crystal, symmetry, functional, volume [Å³/atom], experimental value
Ti6V6Cr2Cu, "Fmmm, #69", MACE-MPA-0 (machine-learned potential), 14.2, -
Li2GeS3, Imm2, PET-MAD-S 1.6 (machine-learned potential), 20.2, -
delafossite CuInO2, R-3m, PBEsol, 13.6, volume 13.60 Å³/atom (diffraction)
Ta12RhAuSb2, "Pmm2, #25", r2SCAN, 17.8, -
Ni7PdAu6Al2, C2, r2SCAN, 13.7, -
InGa3, "I4/mmm, #139", r2SCAN, 20.1, -
PdPtGe2S8, "C2/m, #12", HSE06+D3, 19.3, -
Ir3RuO8, "R-3, #148", PBEsol, 9.5, -
YS2, "P-1, #2", SevenNet-0+D3(BJ) (machine-learned potential), 22.6, -
MgZrPtPd, "F-43m, #216", PET-OMAD-S (machine-learned potential), 16.9, -
Ta2VFe, "Pm-3m, #221", PET-OMat-S (machine-learned potential), 15.0, -
YBi2ScO6, "P1, #1", r2SCAN, 15.2, -